DFT results

* K2MnCoF6 [P4/mmm, tetragonal], +2.4% uniaxial strain along [100], other dimensions held: PBEsol (remark: not the ground state) net moment 0.77 μB/atom
* CaV2F8 [I4/mmm, tetragonal]: PBE+U net moment 0.36 μB/atom
* MnTiO4 [Cmmm], +1.6% biaxial strain in the (100) plane: LDA net moment 0.00 μB/atom
* B2 TiCo [Pm-3m]: PBEsol net moment 0.39 μB/atom
* MnCoNi2 [F-43m, cubic]: PBE net moment 1.58 μB/atom
* alpha-MnTe [P63/mmc], +0.5% uniaxial strain along [1-100]: PBE net moment 0.00 μB/atom
* Ru3Co [Pmm2, orthorhombic]: LDA net moment 0.00 μB/atom
* Mn6ZnGe [P4/mmm]: PBEsol (remark: not the ground state) net moment 1.26 μB/atom
* MnAlO3 [P-1, triclinic]: PBE net moment 0.00 μB/atom
* CoCu [P63/mmc, hexagonal]: PBEsol net moment 0.79 μB/atom
* Zr6Ni16Si7 [Fm-3m, cubic]: PBE net moment 0.00 μB/atom
* WVSeTe3 [P3m1]: PBE net moment 0.15 μB/atom
* NiAs-type MnSb [P63/mmc]: optB88-vdW net moment 1.55 μB/atom; vs experiment: saturation moment per atom 1.75 μB (0 K)
* Fe3Ni2 [Immm, orthorhombic]: r²SCAN net moment 1.96 μB/atom; vs experiment: Fe0.6Ni0.4 (alloy, Fm-3m): saturation moment per atom 1.8 μB (experimental value quoted from Swartzendruber et al.)
* Ru2CoPd [P4/mmm, tetragonal], on the lattice of Fe2CoPd: LDA (remark: doubtful) net moment 0.31 μB/atom
* CaCu5-type LaCo5 [P6/mmm]: PBE net moment 1.14 μB/atom; vs experiment: saturation moment per atom 1.18 μB (CaCu5 type, 4.2 K)